{"formula": "SrCuGa4", "sg": "Cmcm", "xc": "DFT (r2SCAN)", "DOS at EF [per eV per atom]": 0.27}
{"formula": "L12 CoNi3", "sg": "Pm-3m", "xc": "DFT (r2SCAN)", "bare plasma frequency ωpl [eV]": 7.16, "rms Fermi velocity ⟨v_F²⟩^(1/2) [×10⁵ m/s]": 3.99, "ρλ [×10⁻¹⁶ Ω m²]": 5.25, "degree of spin polarization of the current [%]": 46}
{"formula": "TmScIn2Te4", "sg": "P2/m", "xc": "r²SCAN+rVV10", "reflectance at a wavelength of 450 nm [%]": 47, "reflectance at a wavelength of 550 nm [%]": 42, "reflectance at a wavelength of 633 nm [%]": 39, "reflectance at a wavelength of 650 nm [%]": 39}
{"formula": "orthorhombic Ba-Ni-Sn compound Ba3Ni2Sn7", "sg": "Cmmm", "xc": "DFT (r2SCAN)", "E_f [eV/atom]": -0.46}
{"formula": "orthorhombic HfGe (hafnium germanide)", "sg": "Pnma", "xc": "hybrid DFT (HSE06)", "calculated VBM–CBM gap [eV]": 0.00, "measured": "band gap = 0 eV (metallic, no gap)"}
{"formula": "C14H10Br2HgN4S2", "sg": "C2/c", "xc": "r²SCAN+rVV10", "bandgap pressure coefficient αP [meV/GPa]": -75.0, "calculated volumetric deformation potential of the energy gap [eV]": 0.99, "calculated V(∂Eg^dir/∂V) [eV]": 0.75, "bulk modulus [GPa]": 13.2}
{"formula": "monoclinic Ca2LaInTe4 (calcium lanthanum indium telluride)", "sg": "P2/m", "xc": "r²SCAN+rVV10", "elastic constant C44 [GPa]": 31.1, "elastic constant C55 [GPa]": 33.0, "elastic constant C66 [GPa]": 20.8, "elastic constant C15 [GPa]": -17.0, "elastic constant C25 [GPa]": 11.7, "elastic constant C35 [GPa]": -0.5}
{"formula": "orthorhombic Pt2RhSb (platinum rhodium antimonide)", "sg": "Cmmm", "xc": "DFT (r2SCAN)", "shortest Pt–Pt distance [Å]": 2.70, "Rh–Sb nearest-neighbor distance [Å]": 2.70}
{"formula": "trigonal Ba-Mg-Au-Ga compound BaMgAu2Ga2", "sg": "P-3m1", "xc": "DFT (r2SCAN)", "V/N [A^3/atom]": 22.9}
{"formula": "C6H16Br4Cu2N2", "sg": "P21/c", "xc": "r²SCAN+rVV10", "elastic constant C44 [GPa]": 8.6, "elastic constant C55 [GPa]": 7.4, "elastic constant C66 [GPa]": 10.9, "elastic constant C15 [GPa]": -5.5, "elastic constant C25 [GPa]": -1.0, "elastic constant C35 [GPa]": 8.3}
{"formula": "tetragonal DyNiSb2 (dysprosium nickel antimonide)", "sg": "P4/nmm", "xc": "DFT (r2SCAN)", "ħω_p (intraband, unscreened) [eV]": 4.28, "smallest eigenvalue of the unscreened plasma frequency tensor [eV]": 2.59, "lowest plasmon energy [eV]": 16.26, "plasmonic quality factor −ε1/ε2 at 633 nm": 0.23, "αs (opaque sample) [%]": 40, "daylight transmittance of a 10 nm film [%]": 37}
{"formula": "orthorhombic Y3MnO7 (yttrium manganese oxide)", "sg": "C2221", "xc": "r²SCAN+U", "m*h,∥c [m0]": 1.9, "hole effective mass along a [m0]": 3.1, "mh* along b [m0]": 12}
{"formula": "triclinic Ag3CoCl2F6", "sg": "P-1", "xc": "hybrid DFT (HSE06)", "calculated Eg (direct) [eV]": 1.24}
{"formula": "monoclinic Ni3Te2Se4", "sg": "C2/m", "xc": "DFT (r2SCAN)", "number of 3d electrons per nickel atom in filled states": 8.7, "occupied Ni 3d band centre relative to EF [eV]": -2.56, "number of 5s electrons per tellurium atom in filled states": 1.9, "occupied Te 5s band centre relative to EF [eV]": -11.87, "number of 5p electrons per tellurium atom in filled states": 4.0, "occupied Te 5p band centre relative to EF [eV]": -3.92}
{"formula": "orthorhombic La2PdCuGe4 (lanthanum palladium copper germanide)", "sg": "Amm2", "xc": "DFT (r2SCAN)", "resistivity–mean free path product along the worst axis [×10⁻¹⁶ Ω m²]": 35.1}
{"formula": "tetragonal Sr8Bi5Te (strontium bismuth telluride)", "sg": "I-4", "xc": "r²SCAN+rVV10", "V/N [A^3/atom]": 36.5}